Computed values

According to r²SCAN, the (0001) facet of C40 chromium disilicide (4.2 Å slab) (remark: doubtful) has a work function Φ of 4.52 eV. Experimentally, CrSi2 (P6222) has a work function of 3.7 eV.
According to PBEsol+D3, a sheet of MgZnCl4 in C2/m (2 layers) (remark: doubtful) has a hole eff. mass (directional harmonic avg.) of 1.052 m0.
According to GGA-PBE, a film, in (001) orientation, of molybdenum digermanide (MoGe2) (approximately 12 Å thick) has a work function Φ of 4.40 eV.
At the r2SCAN+rVV10 level, trigonal Mo3WSeTe7 in P3m1, no. 156 shows a heat of formation of -0.30 eV atom⁻¹.
According to GGA-PBEsol, the (111) facet of face-centered cubic platinum (6.9 Å slab) (remark: doubtful: it includes the strain energy of another functional's geometry) has a surface energy σ of 2.00 J/m2. Experimentally, Pt (Fm-3m) has a mean surface energy of 2.28 J/m² (at the melting point).
According to SevenNet-0+D3(BJ) (machine-learned potential), monoclinic SnGe3Si2N8 in Pm, no. 6 has a polycrystalline shear modulus in the Voigt-Reuss-Hill approximation of 64.58 GPa and a Young's modulus (Voigt–Reuss–Hill average) of 169.0 GPa.
At the GGA-PBEsol level, cubic intermetallic Pt3In7 in Im-3m, no. 229 shows a lattice parameter a of 9.448 angstrom. In experiments on Pt3In7 (Im-3m), a = 9.427 Å (293 K, diffraction).
At the rVV10 level, trigonal MoSSe in P3m1, no. 156 shows a calculated Eg^dir of 0.870 eV.
At the SCAN level, Ge-site Bi (site 2 of 3) in rhombohedral GeSi3 in R3, no. 146 (on 1 of 6 sublattice sites) (remark: doubtful: it includes the strain energy of another functional's geometry) shows a substitutional energy of 1.72 eV.
At the GGA-PBEsol level, the (110) facet of orthorhombic SbVSe4 in Imma, no. 74 (10.3 Å slab) shows an average nearest-neighbor distance ⟨dNN⟩ of 2.451 angstrom, an extent of the slab's atomic coordinates along the surface normal of 8.167 angstrom and a shortest interatomic contact of 2.313 angstrom.
According to HSE06, the (010) surface of In4AlP3Sb2 in Cm (8.5 Å film) has an IP of 5.41 eV.
According to GGA-PBE, the (010) facet of orthorhombic iron diantimonide (FeSb2) in Pnnm, no. 58 (13.0 Å slab) has an average nearest-neighbor distance ⟨dNN⟩ of 2.566 angstrom, an extent of the slab's atomic coordinates along the surface normal of 11.85 angstrom and a shortest interatomic contact of 2.548 angstrom.
At the GGA-PBE level, a neutral Fe vacancy in spinel FeCr2S4 in Fd-3m (28-atom cell) shows a mean radial shift ⟨Δr⟩ of the defect's first neighbours (negative if inward) of 0.025 angstrom and a greatest distance moved by any host atom of 0.059 angstrom.
According to PBE+D3(BJ), Hf2P3I3 in Pm has a near-Fermi-level density of states (DOS, window half-width ≈ 0.4 eV) of 0.214 states/eV per atom.
At the GGA-PBE level, the (010) surface of Sn2GeSiO8 in Cmm2 (9.6 Å film) shows an IP of 7.11 eV.
According to r²SCAN, monoclinic LiNa2N3C3O3 in Cm, no. 8 (remark: doubtful: it includes the strain energy of another functional's geometry) has a mixing energy relative to NaNCO and LiNCO in the R3m structure of 6.655 meV atom⁻¹.
According to HSE06@PBE, the (11-20) facet of trigonal Zn4SSe2Te in P3m1, no. 156 (4.0 Å slab) has a conduction band minimum below the vacuum level of 2.80 eV.
According to LDA, rhombohedral silver chromium disulfide (AgCrS2) in R3m, no. 160 (remark: doubtful: it includes the strain energy of another functional's geometry) has a heat of formation of -0.55 eV atom⁻¹.
According to AM05, orthorhombic HfSiTe4 in Cmc21, no. 36 (remark: doubtful: it includes the strain energy of another functional's geometry) has a heat of formation of -0.43 eV atom⁻¹.
According to r²SCAN, a neutral W-on-Mo antisite in WMoGe2Si2 in C2/m (36-atom cell) has a near-Fermi-level density of states (DOS, window half-width ≈ 0.4 eV) of 0.144 states/eV per atom.
At the GGA-PBE level, the (110) surface of zinc-blende AlP in F-43m (7.7 Å film) shows an IP of 5.67 eV.
According to GGA-PBE, the (010) facet of orthorhombic PdNiSi2 (palladium nickel silicide) in Pmc21, no. 26 (5.8 Å slab) has a work function Φ of 4.25 eV.
According to LDA, Cl-site Te in monoclinic KO3Cl (on 1 of 8 sublattice sites) has a total magnetic moment per cell of 1.001 μ_B and a largest atomic spin magnetic moment of 0.203 μ_B.
According to PET-MAD-S 1.6+D3(BJ) (machine-learned potential), rhombohedral AlGa3PAs3 in R3m, no. 160 has a heat of formation of -0.49 eV atom⁻¹.